DFT results

In8TeSSe6 (space group R3m) by HSE06@PBE → calculated energy gap 0.90 eV
Ga2Al2SiO8 (space group Cm), +0.75% biaxial strain in the (001) plane by LDA → calculated energy gap 3.23 eV
fluorite-type CoSi2 (space group Fm-3m), -3% uniaxial strain along [111] by PBEsol → calculated energy gap 0.00 eV
WMoSe4 (space group P-6m2), +2.4% biaxial strain in the (0001) plane, other dimensions held by r2SCANh → calculated energy gap 1.24 eV [experimental value: Mo0.5W0.5Se2 (monolayer, P63/mmc): optical gap 1.63 eV (monolayer, 12 K, photoluminescence)]